First-principles data

hybrid DFT (HSE06) gives MgNiSn in F-43m a computed band gap of 0.0 eV. hybrid DFT (HSE06) predicts that Mg3Ga2Cr12Se24 in I-4m2, No. 119 has a computed band gap of 1.1 eV. GW (G₀W₀@r²SCAN) gives germanium nitride (Ge3N4) in P31c, No. 159 a computed band gap of 4.1 eV. hybrid DFT (HSE06) predicts that Ag2VO(P2O7) in P21/c, No. 14 has a computed band gap of 3.6 eV. DFT (r2SCAN) predicts that BaHf2CuP4 in Cmcm has a computed band gap of 0.0 eV. GW (G₀W₀@r²SCAN) gives spinel CoCr2O4 in Fd-3m a computed band gap of 2.7 eV. In the lab, it shows a band gap of 2.5 eV (single crystal, 10 K, optical conductivity onset from reflectivity). hybrid DFT (HSE06) predicts that C18H24CuN6O10 in P-1, No. 2 has a computed band gap of 3.8 eV. hybrid DFT (HSE06) predicts that CoPdO4 in P21/c, No. 14 has a computed band gap of 0.5 eV. hybrid DFT (HSE06) predicts that Sr2Te3O8 in C2/c has a computed band gap of 5.0 eV. hybrid DFT (HSE06) predicts that C2H6O in Pc, No. 7 has a computed band gap of 7.7 eV. hybrid DFT (HSE06) gives EuSn2I6 in R-3m, No. 166 a computed band gap of 2.1 eV. hybrid DFT (HSE06) predicts that Li2UO4 in Pnma has a computed band gap of 4.0 eV. hybrid DFT (HSE06) gives SrRhOsO6 in P312, No. 149 a computed band gap of 1.1 eV. hybrid DFT (HSE06) gives NiSnGe in F-43m, No. 216 a computed band gap of 0.0 eV. DFT (r2SCAN) gives CdThTeO6 in P-31c, No. 163 a computed band gap of 3.5 eV. hybrid DFT (HSE06) predicts that SrCaSi in F-43m, No. 216 has a computed band gap of 0.9 eV. hybrid DFT (HSE06) predicts that V3O(PO4)3 in P21/m, No. 11 has a computed band gap of 1.7 eV. DFT (r2SCAN) predicts that Fe12GaSi3 in R-3m, No. 166 has a computed band gap of 0.0 eV. hybrid DFT (HSE06) gives SrPdO3 in R-3c, No. 167 a computed band gap of 1.1 eV. hybrid DFT (HSE06) predicts that Rb2NaTiCl6 in Immm, No. 71 has a computed band gap of 2.6 eV. hybrid DFT (HSE06) gives Rb3La2NpS6 in C2/m a computed band gap of 2.1 eV. DFT (r2SCAN) gives K2SiH5F in I4mm, No. 107 a computed band gap of 3.3 eV. hybrid DFT (HSE06) gives Cu2InTe3 in Cc, No. 9 a computed band gap of 0.0 eV. DFT (r2SCAN) predicts that Ca3Au9Al2 in Immm has a computed band gap of 0.0 eV. hybrid DFT (HSE06) predicts that scandium tellurate (Sc2TeO6) in P321, No. 150 has a computed band gap of 5.0 eV. GW (G₀W₀@r²SCAN) gives Hg2BeTe3 in Cmc21, No. 36 a computed band gap of 1.4 eV. hybrid DFT (HSE06) gives AgZn2GaO4 in I-42m, No. 121 a computed band gap of 1.6 eV. hybrid DFT (HSE06) gives BiSnTaO6 in P-31c, No. 163 a computed band gap of 3.3 eV. DFT (r2SCAN) gives MnAlSi in Pnma, No. 62 a computed band gap of 0.8 eV. hybrid DFT (HSE06) gives NaCa2ReO6 in P21/c, No. 14 a computed band gap of 3.6 eV. hybrid DFT (HSE06) gives RbCrW2O8 in P-3m1 a computed band gap of 4.7 eV. GW (G₀W₀@r²SCAN) gives MgSO4 in Cmcm a computed band gap of 9.7 eV.